formula  space group  system  experimental value  theory  remark  calculated band gap [eV]
Na$_{3}$Sr$_{3}$Sb$_{2}$Bi(10$\bar{1}$0) slab  P$\bar{6}$2m, no. 189  21.3 Å film  -  HSEsol+SOC  -  0.63
HfSbTe(100) slab  Immm, no. 71  7.7 Å film  -  TM  -  0.00
LiLuSTe  P3m1  (11-20) surface, 10.2 Å film  -  HISS+SOC  -  2.89
BiO2  C2/c  (001) surface, 11.9 Å film  bulk BiO2 (monoclinic, C2/c): optical gap = 2.0 eV (powder, UV-Vis diffuse reflectance)  vdW-DF2  -  0.00
MoWVSnS$_{8}$  Cm, no. 8  -  -  rVV10  -  0.00
Bi$_{2}$Te$_{3}$  Pnma, no. 62  -  Bi2Te3 (phase not stated): band gap = 0.15 eV (approximate value)  HSE06+D3  -  1.00
TiRh$_{2}$(010) slab  Cmmm, no. 65  11.8 Å film  -  PBEsol  -  0.00
YAlN$_{2}$(010) slab  Pna2$_{1}$, no. 33  14.0 Å film  -  HSE06  -  3.06
LaRhCuZn(11$\bar{2}$0) slab  R3m, no. 160  4.3 Å film  -  MS-PBEl  -  0.00
Mg$_{3}$La$_{4}$Y(110) slab  P4/mmm, no. 123  13.6 Å film  -  r2SCAN  -  0.00
Hf2FeIn  P4/mmm  -  -  HSE06  -  0.00
Hf2MoPd  P4/mmm  (110) surface, 7.0 Å film  -  HISS  -  0.00
PdZn$_{5}$(010) slab  Cmmm, no. 65  17.3 Å film  -  N12  -  0.00
La$_{3}$Rh$_{2}$In$_{3}$  P$\bar{6}$2m, no. 189  -  -  SCAN+rVV10  -  0.00
ordered Cs$_{1.5}$K$_{0.5}$NaAs  C2/m, no. 12  -  -  r²SCAN0  -  1.29
Y$_{3}$Co$_{2}$Ni(110) slab  P4/mmm, no. 123  7.0 Å film  -  HSE06  -  0.00
ordered Ba$_{0.8}$Ca$_{0.2}$Te(11$\bar{2}$0) slab  R$\bar{3}$m, no. 166  9.6 Å film  -  HSE06  -  2.32
Sc4Ge2O  I4/mmm  -  -  vdW-DF3-opt1  -  0.00
V$_{2}$WRh  P4/mmm, no. 123  -  -  HISS+SOC  -  0.00
AgBr  -  (110) film, about 14 Å thick, with Rb for the outermost Ag  -  HSEsol  -  1.84
Sr$_{6}$N$_{2}$OF$_{3}$(010) slab  C2/m, no. 12  11.1 Å film  -  HSE06  -  0.00
ordered NbTe$_{0.75}$Se$_{0.25}$S  Pm, no. 6  -  -  HSE06+D3(BJ)  -  0.00
K$_{2}$VBr$_{6}$(111) slab  Fm$\bar{3}$m, no. 225  5.9 Å film  -  HSE06  doubtful  1.74
MnNiSn(11$\bar{2}$0) slab  P6$_{3}$/mmc, no. 194  6.5 Å film  -  HSE06  -  0.00
AgCd$_{2}$GaSe$_{4}$(100) slab  I$\bar{4}$2m, no. 121  12.0 Å film  bulk AgCd2GaSe4 (Pmn21): band gap = 1.7 eV (293 K, optical absorption edge)  PBEsol  -  0.93
Hf$_{2}$Nb$_{2}$CN$_{2}$(010) slab  Imm2, no. 44  6.7 Å film  -  PBEsol  -  0.00
KMg$_{4}$Bi$_{3}$  R$\bar{3}$m, no. 166  -  -  HSE06  -  0.51
HfPdSi(001) slab  Pnma, no. 62  3.8 Å film  -  HSE06  -  0.00
Zr3Pt3ZnAl2  -  (010) film, about 12 Å thick ({10-10} on the underlying hexagonal axes), with Ni for the outermost Pt  -  r2SCAN  -  0.00
SnPt$_{2}$S$_{2}$Se$_{4}$  C2/m, no. 12  sheet, 2 layers  -  HSE06+D3  -  1.71
La6PSb5  C2/m  -  -  LAK  -  0.00
Ti5Ru6Al  Immm  -  -  HSE06  -  0.00